Simulation summary

| Crystal | Space group | Method | Calculated electronic band gap [eV] | experiment |
|---|---|---|---|---|
| GaI3Cl6 | R-3 | HSE06 | 2.66 | - |
| LaI₅ | P2₁2₁2 | G0W0 with spin-orbit coupling | 1.97 | - |
| defect chalcopyrite zinc indium selenide | - | HSE06 | 1.82 | band gap 1.82 eV (defect chalcopyrite, photoelectric) |
| Ga4GeSiTe2 | I-4 | HSE06 | 1.31 | - |
| SnBrF | Pnma | HSE06 | 3.99 | - |
| Hf₆Ni₁₆Si₇ | Fm3̄m | r2SCAN | 0.00 | - |
| BeP2 | I41/amd | HSE06 | 0.40 | - |
| PtSnS | Pca21 | DD-r2SCANH with spin-orbit coupling | 1.00 | - |
| K2ZrP2 | Ibam | DD-r2SCANH with spin-orbit coupling | 1.92 | - |
| Li8SnO6 | R-3 | HSE06 | 5.92 | - |
| CaCuSb | P6₃/mmc | HSE06 | 0.26 | - |
| arsenic sulfoiodide (AsSI) | P2₁/c | HSE06+D3 | 2.54 | - |
| PtAg | P4/mmm | r2SCAN | 0.00 | - |
| stishovite (silica) | P4₂/mnm | HSE06 | 7.66 | optical gap 8.75 eV (single crystal, 290 K, optical absorption threshold) |
| ZrIrAs | Pnma | HSE06 | 0.00 | - |
| scandium monoboride (ScB) | R3̄m | LDA | 0.00 | - |